When the (100) surface of Ni2MnGa [I4/mmm] (3.7 Å film) is calculated with DFT (PBE), the work function φ is 4.27 eV. When a (010) film of CaZrSi2 (about 8 Å thick (on the ordered crystal's own axes), with La for the outermost Ca) is calculated with DFT-LDA, the work function φ is 3.55 eV. When the (110) surface of OsRuAl4 [C2/m] (11.8 Å film) is calculated with DFT (PBEsol), the work function φ is 4.38 eV. We ran DFT-LDA on a two-dimensional crystal of ReMoS4 and found that its work function φ is 4.72 eV. We ran DFT (PBEsol) on the (10-10) surface of AuFeTe2 [P-3m1] (7.2 Å film) (remark: doubtful) and found that its work function φ is 4.76 eV. We ran vdW-DF-cx on the (010) surface of Pd5PtGe3 [Amm2] (5.8 Å film) and found that its work function φ is 4.58 eV. We ran PW91 on a thin (10-10)-oriented layer of ZnMnTe2 (roughly 11 Å in thickness, outermost Te sites occupied by S) and found that its work function φ is 5.23 eV. We ran DFT (PBE) on a thin (110)-oriented layer of CoHfSi (film thickness ~8 Å, plane indexed on the ordered lattice, Ni replacing the outermost Co atoms) and found that its work function φ is 3.86 eV. We ran DFT (PBEsol) on a (11-20) film of Li (about 8 Å thick, with Sc for the outermost Li) and found that its work function φ is 3.20 eV. We ran r2SCAN meta-GGA on Ni2CeSiGe(1 0 0) [#107] (6.1 Å thick film) and found that its work function φ is 3.87 eV. When the (110) surface of fluorite-type Al2Cu [Fm-3m] (10.1 Å film) is calculated with DFT (PBEsol), the work function φ is 4.58 eV. When Pt2Si3(0001) [#194] (18.2 Å thick film) is calculated with rSCAN, the work function φ is 4.41 eV. We ran DFT (PBEsol) on the (010) surface of TaWC2 [C2/m] (4.7 Å film) and found that its work function φ is 4.65 eV. We ran DFT (PBEsol) on the (100) surface of EuMnCoAs2 [I-4m2] (5.9 Å film) and found that its work function φ is 3.79 eV. When the (10-11) surface of AuAg [R-3m] (10.1 Å film) is calculated with DFT (PBEsol), the work function φ is 4.74 eV. We ran r2SCAN meta-GGA on a (11-20)-oriented surface of copper chromium diselenide (CuCrSe2) [#160] (3.6 Å thick film) and found that its work function φ is 4.97 eV. When ordered PdSi0.5Ge0.5(0 1 0) [#26] (12.3 Å thick film) is calculated with BLYP, the work function φ is 3.90 eV. We ran DFT (PBEsol) on PbMg(1 0 0) [#51] (13.3 Å thick film) and found that its work function φ is 3.83 eV. When the (001) surface of CoCu [P2/m] (6.1 Å film) is calculated with WC, the work function φ is 5.00 eV. We ran DFT-LDA on a two-dimensional crystal of MnPTe3 and found that its work function φ is 4.68 eV. When a (001) film of CaBi2 (about 9 Å thick, with La for the outermost Ca) is calculated with DFT-LDA, the work function φ is 3.81 eV. We ran optB86b-vdW on CoLaSi(1 0 0) [#129] (10.0 Å thick film) and found that its work function φ is 3.12 eV. In the lab, CoLaSi (P4/nmm) shows a work function of 2.7 eV. We ran DFT (PBEsol) on the (111) surface of LiAu3 [Pm-3m] (9.2 Å film) and found that its work function φ is 4.66 eV. When NiPt2Ti3Ge3(1 0 0) [#119] (8.3 Å thick film) is calculated with r2SCAN meta-GGA, the work function φ is 4.20 eV. We ran r2SCAN meta-GGA on ZrGeTe(1 0 0) [#129] (5.8 Å thick film) and found that its work function φ is 4.35 eV. When ordered InP0.5Sb0.5(11-20) [#166] (8.0 Å thick film) is calculated with r2SCAN meta-GGA, the work function φ is 4.21 eV. When bcc molybdenum(1 1 0) (6.7 Å thick film) is calculated with r2SCAN meta-GGA, the work function φ is 4.70 eV. As measured, it has a work function of 4.95 eV ((110) face). We ran r2SCAN meta-GGA on the (110) surface of antifluorite Be2B [Fm-3m] (9.7 Å film) and found that its work function φ is 4.83 eV. We ran PBEsol0 on a Bi_S^{0} center (next to 3 Bi, 2 In and 1 Sb) in a sheet of InBi2SbS2Te4 (supercell of 20 atoms) (remark: doubtful) and found that its work function φ is 5.24 eV. We ran PBE+D3 on the (110) surface of rock-salt InN [Fm-3m] (11.5 Å film) and found that its work function φ is 4.26 eV. When W2Ta2CN3(1 0 0) [#44] (7.3 Å thick film) is calculated with r2SCAN meta-GGA, the work function φ is 4.70 eV. When the (010) surface of TiGeSi [C2/c] (12.5 Å film) is calculated with DFT-LDA, the work function φ is 4.79 eV.